Computed values

Sc2InGa2N5 [P1] by HSE → computed band gap 3.22 eV
rhombohedral Pb7Se5Te2 [R3m] by PET-OMAD-S (machine-learned potential) → volume 38.4 Å³ per atom
orthorhombic NbP [Pnma] by r²SCAN → energy of formation -0.78 eV per atom
Cs2LiInCl6 [Fm-3m] by GGA-PBEsol → mean electron mass 0.48 electron masses
wurtzite ZnO by r²SCAN → volume 11.9 Å³ per atom [measured: volume = 11.90 Å³/atom (298 K, diffraction)]
cubic Fe13Ge3 [Pm-3m], +3% uniaxial deformation along [111] by MS1 → density of states within about 0.4 eV of the Fermi level 0.717 states/eV per atom, spin polarisation near the Fermi level -12.90 %, largest spin moment on one atom 2.492 μB
C8H26Al2N4 [P-1], at 1.5 GPa by DFT-LDA → mean electron mass 1.06 electron masses
tetragonal MnPtAu2 [P4/mmm] by GGA-PBEsol (remark: not the ground state) → net moment 1.20 μB per atom
monoclinic Zn2SO4 [P2/c] by r2SCAN+D3(BJ) → hole mass (harmonic mean over directions) 0.691 m_e
hexagonal SiGe [P6_3mc] by GFN1-xTB (tight binding) → volume 23.1 Å³ per atom
orthorhombic CsO2Cl [Cmcm], +3% biaxial strain parallel to (100) by HSE → lattice constant a 6.442 Å, lattice constant b 7.116 Å, lattice constant c 8.737 Å, density 3.323 g/cm³, mean distance to the nearest neighbour 1.961 Å, shortest distance from Cs to its first shell of neighbours 3.186 Å
triclinic C22H12O4 [P-1] by DD-RSH-CAM → computed band gap 4.09 eV
tetragonal Sr2RhCdN [P4/mmm], -2% uniaxial deformation along [001] by r²SCAN → density of states within about 0.2 eV of the Fermi level 0.376 states/eV per atom, energy relative to the unstrained cell 7.358 meV/atom, uniaxial stress, positive in tension -4.880 GPa
CsPbBr3 [P4/mbm], -3% uniaxial strain along [001], other dimensions held by r2SCAN+D3(BJ) → hole mass (harmonic mean over directions) 0.207 m_e [measured: unstrained CsPbBr3 (Pnma): hole mass = 0.24 m_e (single crystal, angle-resolved photoelectron spectroscopy)]
Ta4N5 [I4/m], -3% biaxial strain in the (100) plane by MS1 → density of states within about 0.2 eV of the Fermi level 0.175 states/eV per atom
tetragonal Ti5MoRh4 [P4/mmm] by MACE-MPA-0 (machine-learned potential) → volume 15.2 Å³ per atom
orthorhombic CsAgO2 [Pmmm] by TPSS → mean electron mass 0.95 electron masses
rhombohedral Ag3Cu3Sn2 [R3m] by DFT-LDA → density of states within about 0.2 eV of the Fermi level 0.224 states/eV per atom
rhombohedral CuGaTi2O6 [R3], -3.6% biaxial strain parallel to (10-10) by GGA-PBEsol → energy relative to the unstrained cell 24.59 meV/atom, mean in-plane stress, positive in tension -10.81 GPa
TaTiCo6 [Pmm2] by MACE-MPA-0 (machine-learned potential) → lowest optical phonon at the zone centre (negative if imaginary) 79.54 cm⁻¹
rhombohedral YPd4Cu2Cd [R-3m] by PET-OMAD-S (machine-learned potential) (remark: without LO-TO splitting) → top optical phonon 202 cm⁻¹
monoclinic HfTi2Zn2Al2 [Cm], ordered Cm structure with 70% unlike-atom pairs by HSE12s → computed band gap 0.00 eV
trigonal Mo2CrRuN4 [P-3m1], ordered P-3m1 structure with 18% unlike-atom pairs by HSE → density of states within about 0.4 eV of the Fermi level 0.441 states/eV per atom
orthorhombic K2CdGe [Cmcm] by r2SCAN50 → computed smallest direct gap 2.384 eV
monoclinic PtNiSi2 [Pm], -0.8% biaxial strain parallel to (001) by GGA-PBEsol → computed band gap 0.00 eV
trigonal Ti3Al3CN5 [P3m1] by PET-OMat-S (machine-learned potential) → energy of formation -1.29 eV per atom
Na2H11PO8 [Pmn21], +1.5% uniaxial strain along [100] by rVV10 → volume 9.6 Å³ per atom [measured: unstrained Na2H11PO8 (Pmn21): volume = 9.40 Å³/atom (diffraction)]
purple plague (AuAl2), +2% uniaxial deformation along [110] by MACE-MPA-0 (machine-learned potential) → energy relative to the unstrained cell 3.055 meV/atom, uniaxial stress, positive in tension 2.660 GPa
rhombohedral KFeO3 [R-3] by MACE-MPA-0+D3(BJ) (machine-learned potential) → lowest optical phonon at the zone centre (negative if imaginary) 118.3 cm⁻¹
hexagonal Fe2CoPd [P-6m2], using the Fe2CoNi cell parameters by r²SCAN → density of states within about 0.2 eV of the Fermi level 0.780 states/eV per atom, mean Fermi velocity 3.274 10⁵ m/s, spin polarisation near the Fermi level -68.20 %, largest spin moment on one atom 2.732 μB
orthorhombic B8P6SbAs [Amm2] by GGA-PBEsol → volume 12.5 Å³ per atom
rhombohedral P [R-3m], C2/m starting geometry by DFT-LDA → density of states within about 0.2 eV of the Fermi level 0.147 states/eV per atom